DFT results

KGeAs (P63mc) by DFT (PBEsol) => directionally averaged hole effective mass (harmonic mean) 0.261 m_e, modulus of rigidity (Hill average) 22.20 GPa, modulus of elasticity (Hill average) 54.88 GPa, elastic stiffness constant C11 71.10 GPa, elastic stiffness constant C12 21.74 GPa
zinc indium telluride (P-42m) by DFT (r2SCAN) (remark: doubtful) => static dielectric constant κ 11.9
ordered Hf0.5Zr0.5Ni (Amm2) by DFT (LDA) => electronic density of states near the Fermi level (within about 0.2 eV) 0.652 states/eV per atom, average Fermi velocity 3.229 10⁵ m/s
In2AlGaSe4 (P1), -0.8% biaxial strain in the (001) plane by hybrid DFT (HSE06) => theoretical band gap 0.59 eV
Dy2AsO2 (I4/mmm), on the lattice of Sc2AsO2 by DFT (r2SCAN) => magnetization M 2.01 μB/atom
Ti2WIn (P4/mmm) by DFT (PBEsol) => bulk modulus B0 146 GPa
LaPtNiAl (R3m) by DFT (r2SCAN) => volume per atom 19.8 Å³/atom
CaNi2As2 (P-3m1) by PET-OMat-S (machine-learned potential) => volume per atom 18.3 Å³/atom
ordered W0.5Mo0.5Se1.75S0.25 (P1) by PET-OMat-S+D3(BJ) (machine-learned potential) => highest Γ-point phonon frequency of the simulation cell 385.6 cm⁻¹, ΔE_mix vs. Cm WMoSe4 and Cm WMoS4 -0.808 meV/atom
KHI2 (R-3m) by vdW-DF2 (remark: doubtful: it relaxed to a cell whose proportions differ from the given one's by over 8%) => ΔHf -1.02 eV per atom
spinel CuGa2O4 (Fd-3m) by SOGGA => magnetization M 0.14 μB/atom
ScAlO2Cl2 (Pmm2) by HSE06+BSE => binding energy of the lowest Q = 0 exciton 1.363 eV, spectral position of the lowest-energy bright exciton 4.257 eV, refractive index at λ = 589 nm from the Bethe–Salpeter equation 1.904
Ga2SnSi3O11 (P1) by rVV10 => lowest zone-centre optic mode frequency (negative when imaginary) 59.65 cm⁻¹
YZrAl4 (F-43m) by DFT (r2SCAN) => electronic density of states near the Fermi level (within about 0.2 eV) 0.333 states/eV per atom, modulus of rigidity (Hill average) 86.19 GPa, modulus of elasticity (Hill average) 201.8 GPa, elastic stiffness constant C11 229.3 GPa, elastic stiffness constant C12 38.59 GPa, elastic stiffness constant C44 80.58 GPa
BSi2As (I-42d), at 1.5 GPa by hybrid DFT (HSE06) => theoretical lowest direct bandgap 0.594 eV
Ti3Ag (Pm-3n) by HISS => theoretical band gap 0.00 eV
Lu2RhNi3 (R-3m) by PET-OMat-S (machine-learned potential) => bulk modulus B0 135 GPa
IrRu (I41/amd) by MS-B86bl => volume per atom 13.7 Å³/atom
indium tantalate (C2/m) by DFT (r2SCAN) => volume per atom 14.2 Å³/atom [measured: InTaO4 (P2/c): volume 11.98 Å³/atom (diffraction)]
HgTe (F-43m), +1.2% biaxial strain in the (001) plane by CAM-B3LYP (remark: doubtful: the run may have ended in a false, metastable or unconverged electronic or spin state) => volume per atom 35.7 Å³/atom [measured: unstrained HgTe (F-43m): volume 33.70 Å³/atom (diffraction)]
LaCuAl2Ga (I4mm), +1.5% biaxial strain in the (001) plane by r2SCAN+SOC => electronic density of states near the Fermi level (within about 0.2 eV) 0.283 states/eV per atom, E_strained − E_unstrained 3.487 meV/atom, average in-plane stress (σxx + σyy)/2 (tensile > 0) 1.955 GPa
LiTiIrSn (F-43m) by DFT (LDA) => volume per atom 14.9 Å³/atom
GaAl2P3 (P3m1) by DFT (r2SCAN) (remark: without LO-TO splitting) => highest phonon wavenumber at q = 0 (without LO–TO splitting) 452 cm⁻¹
Ag2CdGeS4 (I-4) by DFT (r2SCAN) => volume per atom 23.1 Å³/atom
Cu2CoHfSe4 (I-42m) by SevenNet-l3i5 (machine-learned potential) => volume per atom 22.9 Å³/atom
ordered Ge1.5Sn1.5C (Pmm2) by HISS (remark: without LO-TO splitting) => highest phonon wavenumber at q = 0 (without LO–TO splitting) 760 cm⁻¹
Cs4Cu2AuAg (Pmm2) by DFT (r2SCAN) => theoretical band gap 0.00 eV
CaCdSn2O6 (Imm2) by TASK (remark: doubtful) => directionally averaged hole effective mass (harmonic mean) 1.936 m_e
YBi3O4Se2 (Amm2), -1% biaxial strain in the (001) plane by DFT (r2SCAN) => static dielectric constant κ 71.2
CuPdNi2 (P2/m) by DFT (LDA) (remark: doubtful: it includes the strain energy of another functional's geometry) => ΔE_mix vs. R-3m PdNi and R-3m CuNi -0.295 meV/atom
MoN (P63/mmc) by vdW-DF-C09 => theoretical band gap 0.00 eV [measured: MoN (hexagonal, ordered, P63mc): band gap 0 eV (a metal, no gap)]
Ta5Mo2 (R-3m) by r2SCAN+D3(BJ)-ATM => volume per atom 17.1 Å³/atom